(100)-oriented tetragonal hafnium zirconium cobalt silicide HfZrCoSi2 surface [I-4m2, no. 119], 3.8 Å thin film by hybrid DFT (HSE06) => net magnetic moment μ 0.21 μB/atom
(001)-oriented monoclinic intermetallic LaAgCu surface [C2/m, no. 12], 11.5 Å thin film by PET-OMAD-S (machine-learned potential) => specific surface energy 0.96 J/m2
rhombohedral ZnB2CrO6 [R-3, no. 148], neutral native O interstitial, 40 atoms per supercell by DFT (r2SCAN) => total magnetic moment per cell 8 μ_B, maximum spin magnetic moment on a single atom 1.903 μ_B
InSbTe2 [P4/mmm] by N12 => calculated E_LUMO − E_HOMO 0.000 eV
orthorhombic intermetallic NbIr [Pmma, no. 51], substitutional Cu impurity at the Nb site (site 2 of 2), 1/12 substitution by AM05 => DOS near EF (about ±0.4 eV) 0.786 states/eV per atom
(110)-oriented tetragonal iron bismuth oxide FeBiO4 surface [I4_1md, no. 109], 9.7 Å thin film by DFT-PBEsol => net magnetic moment μ 0.50 μB/atom
LaZnHfAs3 [P21/m], neutral Zn interstitial, 24-atom cell by HSE12s => DOS near EF (about ±0.4 eV) 0.187 states/eV per atom
cubic intermetallic Sr3Ru4Sn4 [I-43m, no. 217] by hybrid DFT (HSE06) => K0 90 GPa
rhombohedral PbBi2Po4 [R-3m, no. 166], neutral native Bi interstitial, 28-atom cell, chemical potentials of the pure elements by r2SCAN+rVV10 => formation energy E_f 1.83 eV
K2TlSbCl6 [R3], neutral Cl vacancy (site 1 of 2), 30-atom cell by r2SCAN+D3(BJ)-ATM => total magnetic moment per cell 1 μ_B, maximum spin magnetic moment on a single atom 0.401 μ_B
tetragonal ordered Mg4Ag3Al0.5Ga0.5 [I4/mmm, no. 139] by DFT-PBEsol => K0 66 GPa
triclinic intermetallic Co2Ni5Pt3Cu6 [P1, no. 1] by DFT-PBEsol => ΔEf 0.00 eV atom⁻¹
Heusler MnCo2Si, substitutional Ir impurity at the Co site, 1/16 substitution by DFT-PBEsol => energy of substitution 0.30 eV
(110)-oriented tetragonal intermetallic NbIr4Al5 surface [P4/mmm, no. 123], 8.4 Å thin film by MS-B86bl => DOS near EF (about ±0.2 eV) 0.430 states/eV per atom
tetragonal In2Ga2BAs5 [I-4m2, no. 119], substitutional Te impurity at the B site, 1/5 substitution by hybrid DFT (HSE06) (remark: doubtful: the cell isn't fully relaxed) => calculated widest gap in the density of states around EF 1.089 eV, calculated E_LUMO − E_HOMO 0.000 eV
orthorhombic ordered Nb0.75Ta0.25W1.5Mo0.5 [Immm, no. 71] by DFT-PBEsol => cell volume per atom 16.1 Å3/atom
cubic intermetallic ScNi4Ga [F-43m, no. 216], substitutional Au impurity at the Ni site, 1/16 substitution by DFT (r2SCAN) => DOS near EF (about ±0.4 eV) 0.740 states/eV per atom
orthorhombic cadmium telluride (CdTe) [Pbca, no. 61], (010) facet, 9.2 Å thin film by hybrid DFT (HSE06) => calculated minimum direct band gap 2.407 eV; vs experimental value: bulk CdTe (F-43m): band gap 1.44 eV
Cd3Zn3S4Se2 [C2], (100) surface, 18.1 Å film by hybrid DFT (HSE06) => calculated electronic band gap 2.55 eV
NaY2AgSe4 [P2/m], neutral Y vacancy (site 1 of 2), 32-atom cell, from the pure elements by DFT-PBEsol => formation energy E_f 6.39 eV
trigonal intermetallic CoPdNi2 [P3m1, no. 156] by DFT (r2SCAN) => ΔEf 0.09 eV atom⁻¹
orthorhombic beryllium zinc selenide BeZnSe2 [Pmn2_1, no. 31] by DFT (LDA) => calculated electronic band gap 2.10 eV
(110)-oriented tetragonal ordered CdS0.5Se0.5 surface [I4_1/amd, no. 141], 5.9 Å thin film by HISS (remark: doubtful: this k-mesh is coarse for a metal) => vacuum work function 5.36 eV
trigonal Ta2TiSi3C6 [P3m1, no. 156], neutral antisite Ti on the Ta sublattice (site 1 of 2), 36 atoms per supercell by hybrid DFT (HSE06) => DOS near EF (about ±0.4 eV) 0.251 states/eV per atom